{"formula": "trigonal ordered Mg0.5Hg0.5Se0.75Te0.25", "sg": "P3m1, #156", "case": "+2% biaxial strain in (0001), no Poisson relaxation", "xc": "GGA-PBEsol", "calculated band gap [eV]": 0.00}
{"formula": "tetragonal MoPdNi2Ge2", "sg": "P4mm, #99", "case": "-0.5% strain applied along the [001] axis", "xc": "HSE", "calculated band gap [eV]": 0.00}
{"formula": "rhombohedral Pd3Al", "sg": "R-3m, #166", "xc": "r²SCAN", "calculated band gap [eV]": 0.00}
{"formula": "orthorhombic TiNbGe", "sg": "Pmmn, #59", "case": "in the unit cell of TiMoGe", "xc": "r²SCAN", "calculated band gap [eV]": 0.00}
{"formula": "tetragonal ordered Rb0.5Na0.5MgAs", "sg": "P4mm, #99", "xc": "HSE", "calculated band gap [eV]": 1.45}
{"formula": "monoclinic Cs3La3Te5S", "sg": "Cm, #8", "xc": "r2SCAN+D3(BJ)-ATM", "calculated band gap [eV]": 2.14}
{"formula": "monoclinic Nb3Mo2WB6", "sg": "C2, #5", "xc": "MS0", "calculated band gap [eV]": 0.00}
{"formula": "trigonal CdTiSeO6", "sg": "P312, #149", "xc": "GW (G0W0@r2SCAN)", "calculated band gap [eV]": 3.49}
{"formula": "rhombohedral SrHfO3", "sg": "R-3c, #167", "xc": "HSE", "calculated band gap [eV]": 5.75, "measured": "SrHfO3 (cubic perovskite, Pm-3m): band gap = 6.1 eV"}
{"formula": "moissanite-6H (SiC)", "case": "(11-20) in-plane biaxial strain of +3%", "xc": "DD-RSH-CAM", "calculated band gap [eV]": 2.85, "measured": "unstrained SiC (6H, P63mc): band gap = 3.0 eV (indirect)"}
{"formula": "cubic La6Al2O", "sg": "Fm-3m, #225", "case": "+1.5% strain applied along the [110] axis", "xc": "WC", "calculated band gap [eV]": 0.00}
{"formula": "monoclinic Cd2P2O7", "sg": "C2/m, #12", "case": "in the unit cell of Co2P2O7", "xc": "evGW@r2SCAN", "calculated band gap [eV]": 6.82}
{"formula": "NaCl-type InAs", "case": "in the unit cell of InP", "xc": "GGA-PBEsol", "calculated band gap [eV]": 0.00, "measured": "unstrained InAs (zinc blende, F-43m): band gap = 0.36 eV"}
{"formula": "cubic Mg3Al", "sg": "Fm-3m, #225", "xc": "r²SCAN", "calculated band gap [eV]": 0.00}
{"formula": "monoclinic Rb4IrO4", "sg": "C2/m, #12", "xc": "GGA-PBEsol", "calculated band gap [eV]": 0.29}
{"formula": "ZrS2", "sg": "R-3m", "case": "+2% biaxial strain in the (0001) plane, other dimensions held", "xc": "PBE0", "calculated band gap [eV]": 2.42, "measured": "unstrained ZrS2 (P-3m1): band gap = 1.82 eV"}
{"formula": "beta-GaSe", "sg": "P6_3/mmc, #194", "case": "at 0.5 GPa", "xc": "DSH", "calculated band gap [eV]": 2.05, "measured": "GaSe (hexagonal, P63/mmc) at ambient pressure: band gap = 2.09 eV"}
{"formula": "MgPt6Si", "sg": "P4/mmm", "xc": "HSE03+SOC", "calculated band gap [eV]": 0.00}
{"formula": "rhombohedral Cu3InSnSe2", "sg": "R-3m, #166", "xc": "r²SCAN", "calculated band gap [eV]": 0.00}
{"formula": "triclinic AuBr3", "sg": "P-1, #2", "case": "at 3 GPa", "xc": "DD-RSH-CAM", "calculated band gap [eV]": 1.55}
{"formula": "PbCu2O3", "sg": "Cmmm", "xc": "HSE12", "calculated band gap [eV]": 0.00}
{"formula": "4H-SnS2", "xc": "DD-RSH-CAM", "calculated band gap [eV]": 2.40, "measured": "band gap = 2.22 eV (4-layer polytype, optical absorption)"}
{"formula": "rhombohedral ordered LiMg0.5Hg0.5F3", "sg": "R3, #146", "case": "+1% strain applied along the [0001] axis", "xc": "HSE", "calculated band gap [eV]": 5.00}
{"formula": "monoclinic ScHf2Zr2", "sg": "C2/m, #12", "xc": "r²SCAN", "calculated band gap [eV]": 0.00}